beta-Ge3N4 in P63/m, at 300 K | DFT (r2SCAN) | κ_lat: 61 W/(m K) | isotopically pure κph: 71 W/(m K) | κ_lat (grain size 100 nm): 29 W/(m K) | phonon thermal diffusivity: 28 mm²/s | ρc_v: 2.21 MJ/(m³ K) | heat-capacity-weighted anharmonic linewidth-to-frequency ratio in percent: 0.22
Nd3CuGeS7 in #173, at 300 K | DFT (r2SCAN) | κ_lat: 2.4 W/(m K) | isotopically pure κph: 2.5 W/(m K) | κ_lat (grain size 100 nm): 1.6 W/(m K) | phonon thermal diffusivity: 1.4 mm²/s | ρc_v: 1.72 MJ/(m³ K) | heat-capacity-weighted anharmonic linewidth-to-frequency ratio in percent: 1.7
Gd7CoI12 (gadolinium cobalt iodide) in #1, at 600 K | r2SCAN+rVV10 | κ_lat: 0.37 W/(m K) | isotopically pure κph: 0.37 W/(m K) | κ_lat (grain size 100 nm): 0.33 W/(m K) | phonon thermal diffusivity: 0.33 mm²/s | ρc_v: 1.13 MJ/(m³ K) | heat-capacity-weighted anharmonic linewidth-to-frequency ratio in percent: 4.9
NaVF4 (sodium vanadium fluoride) in #14, at 300 K | r2SCAN+U | lattice thermal conductivity along the a axis: 1.5 W/(m K) | phonon thermal conductivity along b: 2.0 W/(m K) | phonon thermal conductivity parallel to c: 2.3 W/(m K)
NiCr3S6 in R-3, at 600 K | DFT (r2SCAN) (remark: metallic, and in good metals electrons carry most of the heat; the lattice part leaves out scattering by electrons, so may be too high) | κ_lat: 2.5 W/(m K) | isotopically pure κph: 2.5 W/(m K) | κ_lat (grain size 100 nm): 2.0 W/(m K) | phonon thermal diffusivity: 1.0 mm²/s | ρc_v: 2.39 MJ/(m³ K) | heat-capacity-weighted anharmonic linewidth-to-frequency ratio in percent: 3.8
Ca3As2P in #189, at 300 K | r2SCAN+rVV10 | κ_lat: 4.8 W/(m K) | isotopically pure κph: 4.8 W/(m K) | κ_lat (grain size 100 nm): 3.0 W/(m K) | phonon thermal diffusivity: 3.1 mm²/s | ρc_v: 1.53 MJ/(m³ K) | heat-capacity-weighted anharmonic linewidth-to-frequency ratio in percent: 1.2
Cs4Co3F10 (cesium cobalt fluoride) in #2, at 300 K | r2SCAN+U | κ_lat: 0.75 W/(m K) | isotopically pure κph: 0.75 W/(m K) | κ_lat (grain size 100 nm): 0.68 W/(m K) | phonon thermal diffusivity: 0.37 mm²/s | ρc_v: 2.05 MJ/(m³ K) | heat-capacity-weighted anharmonic linewidth-to-frequency ratio in percent: 7.0
ZnCoGeO4 in #91, at 300 K | r2SCAN+U | κ_lat: 17 W/(m K) | isotopically pure κph: 17 W/(m K) | κ_lat (grain size 100 nm): 7.1 W/(m K) | phonon thermal diffusivity: 5.6 mm²/s | ρc_v: 3.00 MJ/(m³ K) | heat-capacity-weighted anharmonic linewidth-to-frequency ratio in percent: 1.4
AgCd2GaSe4 (silver cadmium gallium selenide) in #121, at 300 K | r2SCAN+rVV10 | lattice thermal conductivity along the a axis: 1.6 W/(m K) | phonon thermal conductivity along b: 1.6 W/(m K) | phonon thermal conductivity parallel to c: 1.6 W/(m K)
zinc-blende ZnPo, at 300 K | r2SCAN+rVV10 | κ_lat: 11 W/(m K) | isotopically pure κph: 11 W/(m K) | κ_lat (grain size 100 nm): 4.1 W/(m K) | phonon thermal diffusivity: 8.3 mm²/s | ρc_v: 1.30 MJ/(m³ K) | heat-capacity-weighted anharmonic linewidth-to-frequency ratio in percent: 0.96
rhombohedral perovskite PrAlO3, at 600 K | DFT (r2SCAN) | κ_lat: 4.7 W/(m K) | isotopically pure κph: 4.7 W/(m K) | κ_lat (grain size 100 nm): 4.2 W/(m K) | phonon thermal diffusivity: 1.3 mm²/s | ρc_v: 3.54 MJ/(m³ K) | heat-capacity-weighted anharmonic linewidth-to-frequency ratio in percent: 4.9
sodalite-type Li4Al3Si3O12Cl, at 300 K | DFT (r2SCAN) | κ_lat: 8.1 W/(m K) | isotopically pure κph: 8.1 W/(m K) | κ_lat (grain size 100 nm): 4.4 W/(m K) | phonon thermal diffusivity: 3.9 mm²/s | ρc_v: 2.09 MJ/(m³ K) | heat-capacity-weighted anharmonic linewidth-to-frequency ratio in percent: 1.8
Y2ZnS4 (yttrium zinc sulfide) in #62, at 300 K | DFT (r2SCAN) | κ_lat: 4.5 W/(m K) | isotopically pure κph: 4.5 W/(m K) | κ_lat (grain size 100 nm): 2.4 W/(m K) | phonon thermal diffusivity: 2.8 mm²/s | ρc_v: 1.58 MJ/(m³ K) | heat-capacity-weighted anharmonic linewidth-to-frequency ratio in percent: 1.9
Sr4NiO6 in R-3c, at 300 K | r2SCAN+U | lattice thermal conductivity along the a axis: 4.1 W/(m K) | phonon thermal conductivity along b: 4.1 W/(m K) | phonon thermal conductivity parallel to c: 4.8 W/(m K)
triclinic NbS3, at 600 K | r2SCAN+rVV10 | lattice thermal conductivity along the a axis: 6.4 W/(m K) | phonon thermal conductivity along b: 9.6 W/(m K) | phonon thermal conductivity parallel to c: 0.91 W/(m K)
Ba2GaSbO in #11, at 300 K | r2SCAN+rVV10 | lattice thermal conductivity along the a axis: 2.1 W/(m K) | phonon thermal conductivity along b: 3.2 W/(m K) | phonon thermal conductivity parallel to c: 1.9 W/(m K)
Er2SiO5 in #14, at 300 K | DFT (r2SCAN) | κ_lat: 2.8 W/(m K) | isotopically pure κph: 2.8 W/(m K) | κ_lat (grain size 100 nm): 2.2 W/(m K) | phonon thermal diffusivity: 1.1 mm²/s | ρc_v: 2.47 MJ/(m³ K) | heat-capacity-weighted anharmonic linewidth-to-frequency ratio in percent: 2.4; vs lab value: Er2SiO5 (C2/c): thermal conductivity 2.7 W/(m K) (polycrystal, 295 K, approximate measured value quoted from Tian 2016)
Ba4P2S in Fd-3m, at 300 K | r2SCAN+rVV10 | κ_lat: 2.3 W/(m K) | isotopically pure κph: 2.3 W/(m K) | κ_lat (grain size 100 nm): 1.7 W/(m K) | phonon thermal diffusivity: 2.3 mm²/s | ρc_v: 0.96 MJ/(m³ K) | heat-capacity-weighted anharmonic linewidth-to-frequency ratio in percent: 2.7
NaSi3BO8 in P-1, at 300 K | DFT (r2SCAN) | lattice thermal conductivity along the a axis: 4.2 W/(m K) | phonon thermal conductivity along b: 4.0 W/(m K) | phonon thermal conductivity parallel to c: 3.8 W/(m K)
PbO2 in C2/m, at 300 K | DFT (r2SCAN) | lattice thermal conductivity along the a axis: 6.8 W/(m K) | phonon thermal conductivity along b: 14 W/(m K) | phonon thermal conductivity parallel to c: 5.8 W/(m K)
Fe-Al compound FeAl2 in #70, at 300 K | DFT (r2SCAN) | lattice thermal conductivity along the a axis: 15 W/(m K) | phonon thermal conductivity along b: 15 W/(m K) | phonon thermal conductivity parallel to c: 16 W/(m K)
Mg14ZnMnO16 (magnesium zinc manganese oxide) in #47, at 600 K | r2SCAN+U | lattice thermal conductivity along the a axis: 12 W/(m K) | phonon thermal conductivity along b: 12 W/(m K) | phonon thermal conductivity parallel to c: 11 W/(m K)
BaP (barium phosphide) in #61, at 600 K | r2SCAN+rVV10 | κ_lat: 1.2 W/(m K) | isotopically pure κph: 1.2 W/(m K) | κ_lat (grain size 100 nm): 0.99 W/(m K) | phonon thermal diffusivity: 0.95 mm²/s | ρc_v: 1.26 MJ/(m³ K) | heat-capacity-weighted anharmonic linewidth-to-frequency ratio in percent: 5.5
KLuS2 in R-3m, at 300 K | DFT (r2SCAN) | κ_lat: 5.0 W/(m K) | isotopically pure κph: 5.0 W/(m K) | κ_lat (grain size 100 nm): 3.4 W/(m K) | phonon thermal diffusivity: 3.2 mm²/s | ρc_v: 1.57 MJ/(m³ K) | heat-capacity-weighted anharmonic linewidth-to-frequency ratio in percent: 1.7